First-principles data

tin lead germanide SnPbGe2 [R3m], (11-20) surface plane, 8.9 Å film by DFT-PBE (remark: doubtful) → density of states within about 0.2 eV of the Fermi level 0.140 states/eV per atom
r-boron nitride [R3m], nanosheet, 2 layers by HSE06@PBE → calculated smallest direct gap 5.955 eV [experiment: BN (hexagonal (layered), P63/mmc): smallest direct gap 6.42 eV (film, 300 K, photocurrent excitation spectroscopy)]
niobium vanadium nitride NbVN2 [P-6m2], (11-20) surface plane, 8.6 Å film by DFT-PBE → mean distance to the nearest neighbour 2.045 Å, distance between the film's outermost nuclei 7.173 Å, shortest distance between two atoms 1.914 Å
zirconium nickel germanide ZrNiGe2 [Pmn21], (100) surface plane, 7.9 Å film by DFT-PBE → work function 4.07 eV
indium gallium aluminum phosphide In2Ga4AlP7 [Imm2] by LAK → calculated widest gap near the Fermi level 2.022 eV, calculated gap between filled and empty levels 2.022 eV
Li2VAlO4 [Pmmn] by r2SCAN+D3(BJ) → net moment 0.25 μB per atom
nickel disilicide [Fm-3m], Fe substitutional on Ni, 1 in 8 by DFT-PBEsol → density of states within about 0.4 eV of the Fermi level 0.223 states/eV per atom
CdMnTe2 [Pmn21], (100) surface, 6.9 Å film by PBE+U (remark: not the ground state) → net moment 1.25 μB per atom